First-principles data

[HSE06] wurtzite gallium monoarsenide in P63mc, Hg_Ga center, 1/18 substitution: theoretical largest eigenvalue gap in the neighborhood of the Fermi level = 1.038 eV, theoretical energy of the lowest unoccupied state relative to the highest occupied state = 0.000 eV [expt.: undoped GaAs (phase not stated): band gap = 1.42 eV (298 K, direct, intrinsic)]
[RS-DDH] 2H-molybdenum(IV) telluride, Se_Te center, x_Se = 6.25%: theoretical largest eigenvalue gap in the neighborhood of the Fermi level = 1.066 eV, theoretical energy of the lowest unoccupied state relative to the highest occupied state = 1.066 eV [expt.: undoped MoTe2 (2H (alpha), P63/mmc): band gap = 0.96 eV (77 K, scanning tunneling spectroscopy)]
[HSE06] Cd5ZnS5Te in P3m1, Ag_Cd center (site 3 of 5), 1/20 substitution: theoretical largest eigenvalue gap in the neighborhood of the Fermi level = 1.190 eV, theoretical energy of the lowest unoccupied state relative to the highest occupied state = 0.000 eV
[PBEsol] CaZnO2 in Pnma, V_O (q = 0) center (5-fold site), 32 atoms per supercell: theoretical largest eigenvalue gap in the neighborhood of the Fermi level = 1.697 eV, theoretical energy of the lowest unoccupied state relative to the highest occupied state = 1.697 eV
[HISS] Si4CGe3 in Pmm2, V_Si (q = 0) center (next to 4 Ge), 32 atoms per supercell: theoretical largest eigenvalue gap in the neighborhood of the Fermi level = 0.406 eV, theoretical energy of the lowest unoccupied state relative to the highest occupied state = 0.406 eV
[AK13] MgZn3Si2O8 in Imm2, Si_Zn (q = 0) center (4-fold site), 28 atoms per supercell (remark: doubtful): theoretical largest eigenvalue gap in the neighborhood of the Fermi level = 2.030 eV
[DD-RSH-CAM] BN in F-43m, Sb substituting for B, 1 in 27: theoretical largest eigenvalue gap in the neighborhood of the Fermi level = 4.872 eV [expt.: undoped BN (zincblende, F-43m): band gap = 6.2 eV (298 K)]
[PBEsol] Ge9Si5 in Cm: theoretical largest eigenvalue gap in the neighborhood of the Fermi level = 0.405 eV, theoretical energy of the lowest unoccupied state relative to the highest occupied state = 0.405 eV
[optB88-vdW] SiO2 in Ama2, S substituting for O (site 1 of 3), 1 in 32: theoretical largest eigenvalue gap in the neighborhood of the Fermi level = 5.027 eV, theoretical energy of the lowest unoccupied state relative to the highest occupied state = 5.027 eV [expt.: undoped SiO2 (amorphous, fused silica): band gap = 9.0 eV (298 K)]
[rVV10] Sb2S2Se in C2/m, neutral Se vacancy, 30-atom cell: theoretical largest eigenvalue gap in the neighborhood of the Fermi level = 0.390 eV, theoretical energy of the lowest unoccupied state relative to the highest occupied state = 0.390 eV [expt.: Sb2S2Se (alloy, Pnma): band gap = 1.42 eV (film, optical transmission)]
[PBEsol] HCrO2 in Cc, V_Cr (q = 0) center, 32 atoms per supercell (remark: doubtful: the moment doesn't fit the electron count, so bands are partly filled on this k-mesh): theoretical largest eigenvalue gap in the neighborhood of the Fermi level = 0.467 eV, theoretical energy of the lowest unoccupied state relative to the highest occupied state = 0.000 eV [expt.: HCrO2 (phase not stated): optical gap = 3.0 eV (n-type inner layer of passive film on Cr, pH 8.5 buffer, photocurrent spectroscopy)]
[SOGGA] silver thioaluminate in P3m1, Ta_Ag center, 1/9 substitution (remark: doubtful: the moment doesn't fit the electron count, so bands are partly filled on this k-mesh): theoretical largest eigenvalue gap in the neighborhood of the Fermi level = 0.815 eV, theoretical energy of the lowest unoccupied state relative to the highest occupied state = 0.000 eV [expt.: undoped AgAlS2 (I-42d): band gap = 3.13 eV (single crystal, room-temperature gap)]
[HSE06] Na2AgSbBr6 in R3, Na_i (q = 0) center, 30 atoms per supercell (remark: doubtful: the run may have ended in a false, metastable or unconverged electronic or spin state): theoretical largest eigenvalue gap in the neighborhood of the Fermi level = 2.609 eV
[HSE12] LaOAt, 2D slab: theoretical largest eigenvalue gap in the neighborhood of the Fermi level = 4.758 eV, theoretical energy of the lowest unoccupied state relative to the highest occupied state = 4.758 eV
[HSE06] double perovskite MgLa2GeO6, Te_Mg center, 1/4 substitution: theoretical largest eigenvalue gap in the neighborhood of the Fermi level = 2.875 eV, theoretical energy of the lowest unoccupied state relative to the highest occupied state = 2.875 eV
[r²SCAN+rVV10] ilmenite-type zinc tin trioxide, Cu_Sn center, 1/8 substitution: theoretical largest eigenvalue gap in the neighborhood of the Fermi level = 1.107 eV, theoretical energy of the lowest unoccupied state relative to the highest occupied state = 0.000 eV [expt.: undoped ZnSnO3 (R-3): band gap = 3.7 eV (powder, optical absorption)]